DFT results

LDA (VWN) predicts that tetragonal ordered Cd0.5Hg0.5S in P-4m2 (at p = 8 GPa) has a calculated minimum direct band gap of 0.160 eV.
TASK gives hexagonal Al1 Ga1 In2 O6 in P-6m2 a calculated minimum direct band gap of 3.796 eV.
HSE06 predicts that NaGeH in P21/m has a calculated minimum direct band gap of 0.677 eV.
HSE06 predicts that rhombohedral Ba1 Br1 Ca1 P1 in R3m has a calculated minimum direct band gap of 2.253 eV.
r2SCAN+D4 predicts that monoclinic ordered In0.5Ga0.5As in Cm has a calculated minimum direct band gap of 0.382 eV. In the lab, In0.5Ga0.5As (alloy, F-43m) shows a band gap of 0.81 eV.
r2SCAN+rVV10 gives cubic barium dioxide (BaO2) in Pa-3 a calculated minimum direct band gap of 2.972 eV.
DD-RSH-CAM gives triclinic In2 P2 S2 Se1 Te5 in P1 (+0.5% axial strain in the [010] direction) a calculated minimum direct band gap of 1.542 eV.
PBEsol predicts that monoclinic Al1 Br1 Hg1 Se1 in Cm has a calculated minimum direct band gap of 2.406 eV.
DSH predicts that PbCl2 in P21/m (+1.5% biaxial strain in the (100) plane, other dimensions held) (remark: doubtful: the k-points may have missed a band edge, or a crossing of bands) has a calculated minimum direct band gap of 5.739 eV. Experimentally, PbCl2 (Pnma) has a band gap of 4.86 eV (probably a direct gap, at an unstated temperature, from optical spectra, on microcrystals embedded in NaCl).
mBJ predicts that Ru2Ge3 in P-4c2 (+1.5% biaxial strain in the (001) plane) has a calculated minimum direct band gap of 0.227 eV. Measurements on unstrained Ru2Ge3 (high-temperature, P-4c2) find a band gap of 0.34 eV (thermal gap).
GW (G0W0@r2SCAN) gives CaCd2ZnSe4 in R3m (at 1 GPa) a calculated minimum direct band gap of 1.978 eV.
HSE06 predicts that tetragonal ordered Sc0.75Al0.25N in I4/mmm ((001) in-plane biaxial strain of -0.5%) has a calculated minimum direct band gap of 1.403 eV, a strain energy of 0.805 meV atom⁻¹ and an average in-plane stress (tensile positive) of -2.253 GPa.
HSE06@PBE predicts that trigonal Ca1 Mg2 Sb2 in P-3m1 ((0001) in-plane biaxial strain of +1%) has a calculated minimum direct band gap of 1.766 eV.
DD-RSH-CAM predicts that orthorhombic ordered AlP0.5As0.5 in Pmc21 (at p = 2 GPa) has a calculated minimum direct band gap of 2.537 eV.
DD-RSH-CAM gives triclinic Cd1 Mg2 S2 Se4 Zn3 in P1 ((100) in-plane biaxial strain of -3%) a calculated minimum direct band gap of 3.477 eV.
HSE06 gives tetragonal Ag1 Cd1 Cu1 S4 Si1 in I-4 a calculated minimum direct band gap of 2.150 eV, a hole effective mass (harmonic mean over directions) of 0.580 m0, a VRH shear modulus G of 24.34 GPa, an E_VRH of 65.15 GPa, a stiffness matrix element C11 of 93.17 GPa and a stiffness matrix element C12 of 60.59 GPa.
HSE06+D3(BJ) gives Hf2TiS4Se2 in Cm a calculated minimum direct band gap of 1.665 eV, a hole effective mass (harmonic mean over directions) of 0.506 m0, a VRH shear modulus G of 33.54 GPa, an E_VRH of 80.92 GPa and a Poisson's ratio νH in the Hill approximation of 0.206.
HSE06 predicts that orthorhombic Al1 Ga2 In3 P6 in Pmm2 has a calculated minimum direct band gap of 2.084 eV.
r2SCAN+D4 gives KAuO2 in Cmcm (+0.75% biaxial strain in the (001) plane) a calculated minimum direct band gap of 2.287 eV.
B1WC predicts that tetragonal Cd1 Hg2 Te4 Zn1 in P-4m2 (under biaxial strain of +2% in the (110) plane, other dimensions fixed) has a calculated minimum direct band gap of 0.501 eV.
HSE06 predicts that cubic B1 Nb1 O4 in F-43m has a calculated minimum direct band gap of 6.487 eV.
r2SCAN0 predicts that SnGe2Si5 in P-42m (-1% uniaxial strain along [001]) has a calculated minimum direct band gap of 1.322 eV.
r2SCAN predicts that trigonal Cl6 In1 Pb1 Sc1 in P312 (with the lattice vectors of ScInPbBr6) has a calculated minimum direct band gap of 3.817 eV.
DD-r2SCANH gives trigonal Ag1 F6 Ga1 Sn1 in P312 (at p = 15 GPa) a calculated minimum direct band gap of 4.624 eV.